LiMnVF7 (Cc) by r2SCAN+U → calculated direct band gap 1.12 eV
FeMoO3 (C2/m) by r2SCANh → heat of formation -1.81 eV per atom
Cs8Cu6MnF30 (Fm-3m) by r2SCAN+U (remark: the magnetic order is undecided) → net magnetic moment μ 0.07 μB/atom
Ga2Si2O7 (C2/m) by r²SCAN → net magnetic moment μ 0.00 μB/atom
TaRhCu (Pnma), (210) slab by r²SCAN → work function 4.89 eV
Ca2TiReO6 (P2_1/c) by HSE → heat of formation -2.72 eV per atom
ScHf5Nb2Mn11 (Pm), double counting: fixed, bands: r2scan, kelvin: 600 by r2SCAN+DMFT at 600 K with a fixed double counting, paramagnetic → paramagnetic DMFT band gap 0.0 eV, largest PM-state long-lived site magnetic moment along one axis calculated with DMFT 1.12 μ_B, maximum instantaneous local moment along a single axis (DMFT) 2.35 μ_B
Ba2Y2S5 (P2_1/m) by r²SCAN → D_calc 4.08 g/cm3, E_compound − E_competing phases 52 meV atom⁻¹, cohesive energy of the solid 5.43 eV per atom
La2Co4Cu5Ag (Cmmm) by PBEsol+DMFT at 600 K with a fixed double counting → magnetic-ion character at the poorer band edge in DMFT, set to 0 if gapless or if a wide band determines the gap 0.00 %
elemental gallium (Immm) by r²SCAN → average volume per atom 20.3 Å^3/atom [lab value: Ga (Cmcm): volume 18.63 Å³/atom (220 K, diffraction)]
NbAsS5 (C2) by r2SCAN+rVV10 → heat of formation -0.55 eV per atom
Ag2HgGeTe4 (I-42m), (102) slab by r2SCAN+D4 → γ_surf 0.34 J/m²
ThC (C2/m) by r²SCAN (remark: the magnetic order is undecided) → net magnetic moment μ 0.15 μB/atom
BaInAlSi (Pmn2_1) by r²SCAN → heat of formation -0.41 eV per atom
Sr3C3I2 (Cmcm) by r2SCAN+rVV10 → average volume per atom 25.5 Å^3/atom
Nb2PdSn2 (Pma2) by r²SCAN → net magnetic moment μ 0.00 μB/atom
La4Co4Tl (Cmc2_1) by r²SCAN → D_calc 7.66 g/cm3, E_compound − E_competing phases 30 meV atom⁻¹, cohesive energy of the solid 4.23 eV per atom, electronic DOS g(EF) 0.68 per eV per atom
Sr5CaRu3H18 (P3m1), reaction: release_H2 by the RPA on a reaction (on r2SCAN's orbitals) → RPA H2 release energy 1.86 eV per molecule
Ti3W2B4C3 (P-6m2) by r²SCAN → bulk modulus B0 290 GPa
Ni2TiSiO6 (P21/c) by r2SCAN+U → net magnetic moment μ 0.00 μB/atom
CaC2 (C2/m) by r²SCAN → bulk modulus B0 75 GPa [lab value: CaC2 (CaC2-I, tetragonal, I4/mmm): bulk modulus 62 GPa (powder, in situ high-pressure XRD)]
Ca5La2O6 (R-3m) by r2SCAN0 → calculated bandgap energy 0.70 eV
NiAuB (Pmmn) by r²SCAN → average volume per atom 11.1 Å^3/atom
ScCo2Tl (Pmma) by GGA-PBEsol → shear modulus 47 GPa, Young modulus 122 GPa
Mg19SbC2ON7S2 (P6_3/mmc) by r²SCAN → shear modulus 55 GPa, Young modulus 140 GPa
FeGeS2 (P-1) by r2SCAN+rVV10 → heat of formation -0.30 eV per atom
SmAsS (Pnma), (100) slab by r²SCAN → γ_surf 0.56 J/m²
pyrochlore Y2V2O7 by r2SCAN+U → net magnetic moment μ 0.18 μB/atom
CsGa3Te8Cl12 (P1) by r2SCAN+rVV10 → D_calc 3.71 g/cm3, E_compound − E_competing phases 7 meV atom⁻¹, cohesive energy of the solid 2.91 eV per atom
IrWO5 (P-1) by r2SCAN+rVV10 → heat of formation -1.72 eV per atom
TiNi6Ge (P4/mmm) by r²SCAN → heat of formation -0.35 eV per atom
CdI2-type nickel(IV) oxide by r²SCAN → net magnetic moment μ 0.00 μB/atom